Lattice constant a: theory against experiment

### O1-CoO2 (P-3m1)
| source | value | notes |
|---|---|---|
| r²SCAN+D3(BJ) | 2.782 Å | calculated |
| PBE+D3(BJ) | 2.815 Å | calculated |
| rev-vdW-DF2 | 2.806 Å | calculated |
| experiment | 2.82 Å | X-ray powder diffraction |

### trigonal AgC2N3 (P3121)
| source | value | notes |
|---|---|---|
| r²SCAN | 3.531 Å | calculated |
| experiment | 3.601 Å | single crystal, X-ray diffraction |
| experiment | 3.599 Å | single crystal, 293 K, single-crystal X-ray diffraction |

### NaTbTe2 (R-3m)
| source | value | notes |
|---|---|---|
| GGA-PBEsol | 4.39 Å | calculated |
| experiment | 4.411 Å | alpha-NaFeO2 type, rhombohedral, 300 K, synchrotron powder XRD |

### Be (P63/mmc)
| source | value | notes |
|---|---|---|
| HSE06 | 2.265 Å | calculated |
| r²SCAN+D3 | 2.239 Å | calculated |
| GGA-PBE | 2.267 Å | calculated |
| GGA-PBEsol | 2.257 Å | calculated |
| PBE0 | 2.264 Å | calculated |
| experiment | 2.28 Å | hexagonal close packing |
| experiment | 2.286 Å | hcp, 291 K |

### GdFe3 (R-3m)
| source | value | notes |
|---|---|---|
| GGA-PBEsol | 4.977 Å | calculated |
| experiment | 5.148 Å | diffraction |
| experiment | 5.165 Å | PuNi3 type, X-ray diffraction |
| experiment | 5.157 Å | rhombohedral |

### cubic perovskite KMgF3 (Pm-3m)
| source | value | notes |
|---|---|---|
| GGA-PBE | 4.051 Å | calculated |
| experiment | 3.978 Å | - |
| experiment | 3.989 Å | cubic perovskite |
| experiment | 4.01 Å | perovskite, cubic or pseudocubic cell |

### Heusler LuNi2Sn (Fm-3m)
| source | value | notes |
|---|---|---|
| GGA-PBEsol | 6.311 Å | calculated |
| r²SCAN | 6.342 Å | calculated |
| experiment | 6.345 Å | diffraction |

### TaMn2 (P63/mmc)
| source | value | notes |
|---|---|---|
| GGA-PBEsol | 4.747 Å | calculated |
| LDA | 4.706 Å | calculated |
| GGA-PBE | 4.807 Å | calculated |
| revPBE+D3 | 4.759 Å | calculated |
| r²SCAN | 4.971 Å | calculated |
| experiment | 4.86 Å | MgZn2 type (C14) |
| experiment | 4.864 Å | C14 |
| experiment | 4.87 Å | C14 |
| experiment | 4.858 Å | MgZn2 type (C14) |

### Dy3Ni7B2 (P63/mmc)
| source | value | notes |
|---|---|---|
| GGA-PBE | 5.068 Å | calculated |
| experiment | 5.08 Å | 298 K |
| experiment | 5.078 Å | 298 K |

### tetragonal Heusler Rh2FeSn
| source | value | notes |
|---|---|---|
| vdW-DF-cx | 4.091 Å | calculated |
| HSE06 | 4.153 Å | calculated |
| PBE0 | 4.155 Å | calculated |
| LDA | 4.032 Å | calculated |
| r²SCAN | 4.134 Å | calculated |
| experiment | 4.15 Å | tetragonally distorted Heusler, 293 K |

### MnAs (P63/mmc)
| source | value | notes |
|---|---|---|
| GGA-PBEsol | 3.575 Å | calculated |
| experiment | 3.72 Å | hP4 |

### K3CoF6 (Fm-3m)
| source | value | notes |
|---|---|---|
| GGA-PBEsol | 8.726 Å | calculated |
| experiment | 8.55 Å | cubic |